Compound, Symmetry, Case, Method, Remark, Result, lab value
In2Al5As7, "Cm, No. 8", "Zn_{Al} (site 2 of 5), substitution level 1/15", HSE06, -, calculated max. energy gap near E_F 1.877 eV; calculated energy gap between occupied and unoccupied states 0.000 eV, -
Pb4SeTe3, "Cmmm, No. 65", -, BEEF-vdW, -, calculated max. energy gap near E_F 0.575 eV; calculated energy gap between occupied and unoccupied states 0.575 eV, -
Cd3HgS4, "Pm, No. 6", -, LDA, -, calculated max. energy gap near E_F 0.398 eV; calculated energy gap between occupied and unoccupied states 0.398 eV, -
Rb3NaW2O8, P-3m1, "Ta substituting for W, 1 in 6", EV93, -, calculated max. energy gap near E_F 5.306 eV; calculated energy gap between occupied and unoccupied states 0.000 eV, -
SrBi2SnO6, R3, "In substituting for Sn, 1 in 4", MS1, -, calculated max. energy gap near E_F 2.832 eV; calculated energy gap between occupied and unoccupied states 0.000 eV, -
SrTa4O11, "P6322, No. 182", -, HSE06, -, calculated max. energy gap near E_F 5.054 eV; calculated energy gap between occupied and unoccupied states 5.054 eV, -
TiSiC2, "P63mc, No. 186", -, AM05, -, calculated max. energy gap near E_F 0.965 eV; calculated energy gap between occupied and unoccupied states 0.965 eV, -
In5Ga3P6As2, "Pm, No. 6", "neutral Vac_{P} (site 5 of 6), 32 atoms per supercell", HSE06, -, calculated max. energy gap near E_F 0.343 eV; calculated energy gap between occupied and unoccupied states 0.000 eV, -
BaSn3O4, "P-62c, No. 190", "Bi_{Sn}, substitution level 1/12", PBEsol, "doubtful: the moment doesn't fit the electron count, so bands are partly filled on this k-mesh", calculated max. energy gap near E_F 1.052 eV; calculated energy gap between occupied and unoccupied states 0.000 eV, -
MgCd2ZnS4, I-4, "neutral Zn-on-Mg antisite, 32-atom cell", HSE06, -, calculated max. energy gap near E_F 2.807 eV; calculated energy gap between occupied and unoccupied states 2.807 eV, -
SnCl2, C2/m, "neutral Cl vacancy (site 1 of 3), 27-atom cell", PBE0-1/3, doubtful, calculated max. energy gap near E_F 1.939 eV, undoped SnCl2 (Pnma): band gap 3.9 eV
CdZn7Te8, "P3m1, No. 156", -, HSE06, -, calculated max. energy gap near E_F 1.927 eV; calculated energy gap between occupied and unoccupied states 1.927 eV, -
ditantalum pentoxide (Ta2O5), "Cmmm, No. 65", "Au_{Ta}, substitution level 1/8", BLYP, -, calculated max. energy gap near E_F 0.721 eV; calculated energy gap between occupied and unoccupied states 0.721 eV, "undoped Ta2O5 (Amm2): band gap 4.0 eV (powder, diffuse reflectance)"
dicalcium germanate (Ca2GeO4), "Fddd, No. 70", -, GW (G₀W₀@HSE06), -, calculated max. energy gap near E_F 6.337 eV; calculated energy gap between occupied and unoccupied states 6.337 eV, -
Sr4PBiO, "I4mm, No. 107", "Sb_{Bi}, substitution level 1/5", HSE06, -, calculated max. energy gap near E_F 1.708 eV; calculated energy gap between occupied and unoccupied states 1.708 eV, -
Sc7GaN8, "C2/m, No. 12", "neutral Vac_{Sc} (site 4 of 4), 32 atoms per supercell", HSE06, "doubtful: the moment doesn't fit the electron count, so bands are partly filled on this k-mesh", calculated max. energy gap near E_F 1.184 eV; calculated energy gap between occupied and unoccupied states 0.000 eV; net spin magnetic moment per cell 2 μB; maximum local spin moment 0.368 μB, -
Ge3Si3N8, P-6, "C substituting for Ge, 1 in 6", HSE06, -, calculated max. energy gap near E_F 4.053 eV; calculated energy gap between occupied and unoccupied states 4.053 eV, -
LaZrSbO6, "P312, No. 149", "N_{O}, 5.56% N doping", TPSSh, -, calculated max. energy gap near E_F 2.223 eV; calculated energy gap between occupied and unoccupied states 2.223 eV; net spin magnetic moment per cell 1 μB; maximum local spin moment 0.573 μB, -
Ba3Ti2PbO9, "Amm2, No. 38", "neutral Vac_{Ti}, 30 atoms per supercell", PBEsol, -, calculated max. energy gap near E_F 1.039 eV; calculated energy gap between occupied and unoccupied states 0.000 eV, -
BaSrGeSe4, "P21/m, No. 11", -, LDA, -, calculated max. energy gap near E_F 1.469 eV; calculated energy gap between occupied and unoccupied states 1.469 eV, -
galena (lead monosulfide), -, "W_{Pb}, substitution level 1/16", r2SCAN, "doubtful: the moment doesn't fit the electron count, so bands are partly filled on this k-mesh", calculated max. energy gap near E_F 0.408 eV; calculated energy gap between occupied and unoccupied states 0.000 eV, "undoped PbS (cubic, Fm-3m): band gap 0.41 eV (298 K)"
AuAlS2, P42/m, "neutral S vacancy, 32-atom cell", PBE0, -, calculated max. energy gap near E_F 4.375 eV; calculated energy gap between occupied and unoccupied states 4.375 eV, -
LaSc3O6, "R3, No. 146", "neutral Vac_{La}, 40 atoms per supercell", HISS, -, calculated max. energy gap near E_F 3.756 eV; calculated energy gap between occupied and unoccupied states 2.829 eV; net spin magnetic moment per cell 3 μB; maximum local spin moment 0.812 μB, -
Pb6SnSe4Te3, "Cm, No. 8", "neutral Se_{Pb} (site 4 of 6), 42 atoms per supercell", HSE06, -, calculated max. energy gap near E_F 0.343 eV; calculated energy gap between occupied and unoccupied states 0.343 eV; net spin magnetic moment per cell 2 μB; maximum local spin moment 0.572 μB, -